[PBEsol] barium molybdate (I4_1/amd): low-frequency dielectric constant = 8; vs measured: BaMoO4 (I41/a): static permittivity 9.84 (microwave dielectric measurement)
[r2SCAN] Ag2ScNaCl6 (R3), biaxially strained by -0.75% in the (0001) plane: low-frequency dielectric constant = 9
[PBEsol] La2SSe2 (Immm): low-frequency dielectric constant = 16
[r2SCAN] TaTl3S4 (I-43m): low-frequency dielectric constant = 18
[PBEsol] ZnMg2C3N6 (C2/m): low-frequency dielectric constant = 11
[PBEsol] cristobalite-type PNO (I2_12_12_1), under uniaxial strain of +1.6% in the [100] direction: low-frequency dielectric constant = 6
[r2SCAN] ZrHfNaN3 (C2/m): low-frequency dielectric constant = 35
[r2SCAN] Mg5SSe4 (I4/mmm): low-frequency dielectric constant = 18